- trigonal CuZnSSe (space group P3m1, no. 156), -2% biaxial strain in the (10-10) plane: SevenNet-l3i5 (machine-learned potential) energy relative to the unstrained cell 4.346 meV/atom, mean in-plane stress, positive in tension -1.673 GPa
- 8H-zinc sulphide, at 2 GPa: DFT (LDA) hole mass (harmonic mean over directions) 0.402 m_e [experiment: ZnS (phase not stated) at ambient pressure: hole mass 0.58 m_e]
- monoclinic HfTi3O8 (space group Cm, no. 8), -2.25% biaxial strain in the (001) plane: GFN1-xTB (tight binding) (remark: doubtful) hole mass (harmonic mean over directions) 3.052 m_e
- rhombohedral IrPt2NiSi2 (space group R-3m, no. 166), at 8 GPa: DFT (LDA) volume 13.9 Å³/atom
- monoclinic gallium(III) oxide: DFT (LDA) computed band gap 1.86 eV [experiment: band gap 4.6 eV (beta, monoclinic, powder, 300 K, diffuse reflectance)]
- Ga2AlAs2Sb (space group Imm2): DFT (LDA) hole mass (harmonic mean over directions) 0.095 m_e, shear modulus (Hill average) 39.88 GPa, Young's modulus (Hill average) 99.74 GPa
- Na4Cl3Br (space group I4/mmm), +1.5% biaxial strain in the (100) plane, other dimensions held: MACE-MPA-0+D3(BJ) (machine-learned potential) energy relative to the unstrained cell 1.888 meV/atom, mean in-plane stress, positive in tension 0.844 GPa
- tetragonal In4SbAs2P (space group P-42m, no. 111): GFN1-xTB (tight binding) volume 29.2 Å³/atom
- In2GaAlAs3P (space group Cm), +2.4% biaxial strain in the (001) plane: PBE+D3 electron effective mass 0.04 m_e
- Sn4SeS3 (space group Pm): LDA (VWN) electron effective mass 0.20 m_e
- ReO3-type tungsten(VI) oxide: vdW-DF-C09 (remark: without LO-TO splitting) highest zone-center phonon 591 cm-1
- monoclinic Na2ZnTe2 (space group P21/c, no. 14): SevenNet-l3i5 (machine-learned potential) shear modulus (Hill average) 7.45 GPa, Young's modulus (Hill average) 19.83 GPa, Poisson's ratio (Hill average) 0.332, longitudinal speed of sound in a polycrystal 2.728 km/s, transverse speed of sound in a polycrystal 1.370 km/s, elastic Debye temperature 146.1 K
- cubic LiInCo4Se8 (space group F-43m, no. 216): DFT (r2SCAN) volume 19.5 Å³/atom
- rhombohedral zinc metasilicate (space group R32, no. 155), -2% uniaxial strain along [0001]: MACE-MPA-0 (machine-learned potential) volume 9.1 Å³/atom [experiment: unstrained ZnSiO3 (C2/c): volume 11.05 Å³/atom (diffraction)]
- rhombohedral NaAsNF (space group R3m, no. 160): DFT (r2SCAN) formation energy -1.02 eV/atom
- orthorhombic NdGa (space group Cmcm, no. 63), +2% biaxial strain in the (010) plane: DFT-PBE lattice constant a 4.633 Å, lattice constant b 11.11 Å, lattice constant c 4.273 Å, density 6.462 g/cm³, mean distance to the nearest neighbour 2.943 Å, shortest distance from Ga to its first shell of neighbours 2.654 Å [experiment: NdGa (Cmcm): a = 4.435, b = 11.23, c = 4.182 Å (diffraction, on the paper's own axes)]